* LuAc2ScO6 (space group P21/c): HSE06 calculated E_gap 5.69 eV
* Cu2Pb2CaTl2O8 (space group I4/mmm): r²SCAN ΔEf -1.17 eV atom⁻¹
* Fe3Ni2Li3O8 (space group Immm): r2SCAN+U calculated E_gap 2.02 eV
* CaIrO4 (space group P2/c): r²SCAN calculated E_gap 0.82 eV
* La3ReN5 (space group I4/mcm): r²SCAN calculated density 7.96 g cm⁻³, atomization energy per atom 6.09 eV atom⁻¹, D(EF) 0.132 per eV per atom
* K2NiMnCl6 (space group P4/mbm): r2SCAN+U+rVV10 calculated direct gap Eg^dir 2.45 eV
* orthorhombic CrGdO3: r2SCAN+U max. AM spin splitting 0.10 eV, average AM spin splitting 0.019 eV, energy by which the lowest altermagnetic ordering is favored over its best non-AM competitor 0.4 meV per magnetic atom
* AgLuTe2 (space group P2_1/m): r2SCAN+rVV10 magnetization M 0.00 μB per atom
* VAuS2 (space group P6_3/mmc): r²SCAN B0 85 GPa
* La2SbAs (space group R-3m): r2SCAN+rVV10 calculated density 6.15 g cm⁻³, ΔE vs. competing phases 16 meV/atom, atomization energy per atom 5.24 eV atom⁻¹, D(EF) 0.06 per eV per atom
* KHClF (space group Ima2): r²SCAN calculated density 2.02 g cm⁻³, ΔE vs. competing phases 16 meV/atom, atomization energy per atom 3.28 eV atom⁻¹
* HfOs (space group Pm-3m): PBE magnetization M 0.00 μB per atom
* RbNaTe (space group P4/nmm): PBE shear modulus 8.5 GPa, Young's modulus E 21 GPa
* Li2VO5P (space group C2/c): r2SCAN+U ΔEf -2.53 eV atom⁻¹
* AuCsTe (space group Cmcm): HSEsol calculated E_gap 2.39 eV
* NiMn2P2 (space group P-4m2): r²SCAN V/N 13.6 A^3/atom
* Fe3GeN (space group I4/mcm), no spin: r²SCAN B0 273 GPa
* CoTaSi (space group Pnma): r²SCAN magnetization M 0.00 μB per atom
* WOCl4 (space group I4): r2SCAN+D4 calculated density 3.97 g cm⁻³, ΔE vs. competing phases -35 meV/atom; vs experiment: density = 3.971 g/cm³ (tetragonal, X-ray density)
* Ag3CrZr2 (space group Cm): PBE calculated density 8.04 g cm⁻³, ΔE vs. competing phases 290 meV/atom, atomization energy per atom 3.82 eV atom⁻¹, D(EF) 0.68 per eV per atom
* CoNaP (space group P4/nmm): r²SCAN shear modulus 40 GPa, Young's modulus E 99 GPa
* InHoS3 (space group R32): r2SCAN+rVV10 calculated density 5.33 g cm⁻³, ΔE vs. competing phases 61 meV/atom
* NiCsCl3 (space group Pm-3m): PBE calculated E_gap 0.75 eV; vs experiment: NiCsCl3 (P63/mmc): optical gap = 3.51 eV (powder, diffuse reflectance)
* CrAlMnO4 spinel (space group Imma): r2SCAN+U (remark: the magnetic order is undecided) magnetization M 0.00 μB per atom; vs experiment: CrAlMnO4 (spinel, Fd-3m): saturation moment per atom = 0.179 μB (0 K)
* GaZnSc6 (space group Fm-3m): r²SCAN ΔEf -0.23 eV atom⁻¹
* TlCl2 (space group P4/nbm): r2SCAN+rVV10 shear modulus 6 GPa, Young's modulus E 16 GPa
* InMgCl3 (space group P6_3/mmc): HSEsol calculated E_gap 4.52 eV
* Ti2CsICl4 (space group Cmmm): r2SCAN+U+rVV10 maximum atomic magnetic moment μ_max 1.49 μB, saturation magnetisation μ_0M_s 0.00 T, energy of the lowest non-ferromagnetic order relative to the ferromagnetic state -85.4 meV per magnetic atom
* Rh4Mn3As (space group R-3m): r2SCAN+rVV10 magnetization M 1.75 μB per atom
* ZrNiGe (space group P63mc): PBE calculated density 7.37 g cm⁻³, atomization energy per atom 5.66 eV atom⁻¹, D(EF) 0.03 per eV per atom
* Sn2InLa2 (space group Immm): r²SCAN ΔEf -0.75 eV atom⁻¹
* LaNb3O6 (space group Cm): r²SCAN V/N 13.7 A^3/atom